First-principles data

GGA-PBEsol run on Mn4AlSnC2(11-20) surface (P-6m2, hexagonal), d_slab = 5.9 Å (remark: not the ground state) finished: surface energy γ = 1.97 J/m^2
PBEsol+D3 run on MgZnAl (P31m, trigonal) finished: N(E) within ~0.4 eV of EF = 0.335 states/eV per atom
HSE06 run on Fe7Ga3(110) surface (C2/m, monoclinic), d_slab = 10.5 Å finished: N(E) within ~0.2 eV of EF = 0.318 states/eV per atom, maximum atom-resolved spin moment = 3.201 Bohr magnetons
OFR2 run on AuAg2GeSe4 (I-4, tetragonal), Sb replacing Ag (SbAg) (site 2 of 2), 1 out of 8 finished: N(E) within ~0.4 eV of EF = 0.449 states/eV per atom
GGA-PBEsol run on In3S4 (I4_1/amd, tetragonal), Ni replacing In (NiIn) (6-fold site), 1 out of 12 (remark: doubtful) finished: cell spin magnetic moment = 0.173 Bohr magnetons, maximum atom-resolved spin moment = 0.133 Bohr magnetons
GGA-PBEsol run on HfTaB4(11-20) surface (P6/mmm, hexagonal), d_slab = 6.2 Å finished: surface energy γ = 3.29 J/m^2
HSE06 run on CaLaRh4In2 (P-6m2), (11-20) surface, 4.5 Å film (remark: doubtful: it includes the strain energy of another functional's geometry) finished: surface energy γ = 1.12 J/m^2
PBEsol+DMFT run on FePtNi2(100) surface (I-4m2, tetragonal), d_slab = 5.4 Å finished: theoretical electronic band gap = 0.00 eV
r²SCAN run on CdGa2Se2Te2 (C2, monoclinic), neutral vacancy on the Te sublattice (VTe), 35-atom host supercell finished: avg. 1NN radial relaxation around the defect (+ outward, − inward) = -0.207 Å, largest atomic shift in the host crystal = 0.737 Å
LDA+SOC run on SrMnPdAs2(100) surface (I-4m2, tetragonal), d_slab = 4.2 Å (remark: doubtful: the gap is so narrow that the bands may be crossed or inverted) finished: theoretical electronic band gap = 0.04 eV
mBJ run on cinnabar-type mercury selenide, S replacing Se (SSe), 1 out of 12 finished: theoretical largest gap near EF = 1.479 eV, theoretical energy gap between occupied and unoccupied states = 1.479 eV; vs observed: undoped HgSe (F-43m): band gap 0.0 eV (zero-gap material)
LDA run on MgCe (Pm-3m, cubic) (remark: doubtful) finished: spin polarization around the Fermi energy = 60.28 %, maximum atom-resolved spin moment = 0.417 Bohr magnetons; vs observed: ordered moment 1.85 μB (CsCl type, for Ce, 4.2 K)
GGA-PBEsol run on Mn6Ge2P (P-62m, hexagonal) (remark: doubtful: it relaxed to a cell whose proportions differ from the given one's by over 8%) finished: average volume per atom = 11.9 Å3/atom
r²SCAN run on La2Ir2Al2Ga (C2/m, monoclinic) finished: volumetric mass density = 8.939 g/cc, average nearest-neighbor distance ⟨dNN⟩ = 2.688 Å, cell parameter a = 10.75 Å, b-axis lattice constant = 4.170 Å, c = 7.359 Å, angle β between the conventional lattice vectors a and c = 117.7 deg
r²SCAN run on ScFe4Ga (F-43m, cubic), neutral vacancy on the Sc sublattice (VSc), 24-atom supercell, referenced to the pure elements finished: formation energy E_f = 3.30 eV
PET-MAD-S 1.6 (machine-learned potential) run on Ta2RuSi2 (C2/m, monoclinic), As replacing Si (AsSi), 1 out of 12 finished: substitution energy = 1.07 eV
GGA-PBEsol run on MgLaPd2Ga (I-4m2, tetragonal), Pb replacing Ga (PbGa), 1 out of 5 finished: substitution energy = 0.62 eV
HSE06 run on Cd9Al2Zn13O24 (P31m), middle pair finished: theoretical energy gap between occupied and unoccupied states = 0.000 eV
TASK run on Hf2Sn3S9Se (Cm, monoclinic), sheet, 1L nanosheet finished: EA = 4.96 eV
optB88-vdW run on t-lanthanum niobate finished: theoretical electronic band gap = 3.94 eV; vs observed: LaNbO4 (monoclinic fergusonite, C2/c): band gap 4.35 eV (powder, UV-vis diffuse reflectance)
HSE06 run on NdOs4P12 skutterudite, Fe replacing Os (FeOs), 1 out of 8 finished: N(E) within ~0.4 eV of EF = 0.237 states/eV per atom, spin polarization around the Fermi energy = -0.26 %, cell spin magnetic moment = 6.371 Bohr magnetons, maximum atom-resolved spin moment = 3.058 Bohr magnetons
r²SCAN run on Sr2Cu4AlGe3 (C222, orthorhombic), Li replacing Cu (LiCu) (site 3 of 3), 1 out of 12 finished: cell parameter a = 5.967 Å, b-axis lattice constant = 5.952 Å, c = 10.45 Å, mean dopant–neighbour distance over the 5 closest atoms = 2.642 Å, relative change in volume per atom = 1.118 %
vdW-DF2 run on tetragonal tungsten(VI) oxide (P4/ncc, tetragonal), In replacing W (InW), 12.5% In-doped finished: theoretical largest gap near EF = 0.655 eV, theoretical energy gap between occupied and unoccupied states = 0.000 eV; vs observed: undoped WO3 (P21/c): band gap 2.7 eV
PET-MAD-S 1.6 (machine-learned potential) run on Mg5Zn4(100) surface (I4/mmm, tetragonal), d_slab = 17.5 Å finished: surface energy γ = 0.79 J/m^2